Computed values

Calculations on BeCd2Te3 in Cmc21 with B1WC yield a calculated energy band gap of 2.25 eV.

With HSE06, we obtain for GeBiF5 in C2/c a calculated energy band gap of 4.05 eV.

Calculations on Ga2CuHf in P4/mmm (keeping the TaCuGa2 lattice) with PBEsol yield a basal-plane resistivity due to electron-phonon scattering at 300 K of 13.17 μΩ cm, a c-axis ρ_e-ph at 300 K of 9.057 μΩ cm, a total EPC strength λ of 0.262 and an electron mean free path (EMFP) at 300 K of 13.01 nm.

With r2SCAN, we obtain for Sn2SeS3 in R-3m an atomic volume of 24.6 Å^3/atom.

Experimentally, BiSeBr (Pnma) has a highest zone-centre phonon of 180 cm⁻¹ (film, Raman). Calculations on BiSeBr (bismuth selenobromide) in P6_3mc (+0.75% isotropic strain within the (0001) plane) with PET-MAD-S 1.6+D3(BJ) (machine-learned potential) (remark: without LO-TO splitting) yield a maximum zone-center phonon frequency (no LO-TO splitting) of 186 cm⁻¹.

Calculations on wurtzite indium(III) antimonide in P6_3mc (+0.75% uniaxial deformation along [0001]) with r2SCAN yield an elastic strain energy of 0.492 meV per atom and an axial stress under uniaxial loading (tensile positive) of 0.571 GPa.

With PBEsol, we obtain for SnSbAsO6 in P312 a Debye characteristic temperature from elastic data of 404.4 K.

Calculations on CuNiRu in P3m1 with PBEsol yield a C13 of 135.7 GPa, a C33 of 395.9 GPa, a C44 of 88.92 GPa, a Hill-averaged Poisson ratio of 0.317, a longitudinal wave speed c_L in a polycrystal of 5.934 km s⁻¹ and a transverse wave speed c_T in a polycrystalline solid of 3.070 km s⁻¹.

With HSEsol, we obtain for Nb2TiCN2 in P-3m1 (remark: without LO-TO splitting) a maximum zone-center phonon frequency (no LO-TO splitting) of 693 cm⁻¹.

Calculations on Mg2TaN3 in C2/m with optB88-vdW yield a hole effective mass m_h* harmonically averaged over directions of 0.558 m_e.

Calculations on In3RhSc3Si2 in P-62m with r2SCAN (remark: doubtful) yield an electronic density of states near the Fermi level (within about 0.2 eV) of 0.302 states/eV per atom.

With BLYP, we obtain for Al6In2AgZn in Amm2 a calculated energy band gap of 0.00 eV.

With r2SCAN, we obtain for CdSn2S2Se in P3m1 (remark: doubtful: the gap is so narrow that the bands may be inverted) a hole effective mass m_h* harmonically averaged over directions of 0.302 m_e.

With PBEsol, we obtain for Au2ScHgSi2 in P-6m2 (biaxially strained by +4.5% in the (0001) plane, cell otherwise fixed) an electronic density of states near the Fermi level (within about 0.2 eV) of 0.314 states/eV per atom, an elastic strain energy of 54.20 meV per atom and an average in-plane normal stress (+ tensile, − compressive) of 9.214 GPa.

With HSE06, we obtain for fluorite-type cobalt disilicide in Fm-3m (+2% isotropic strain within the (001) plane) a calculated energy band gap of 0.00 eV.

Calculations on Zn2CdS2Se in R3m with M06-SX yield a calculated smallest valence-to-conduction band gap at the same k-point of 1.840 eV.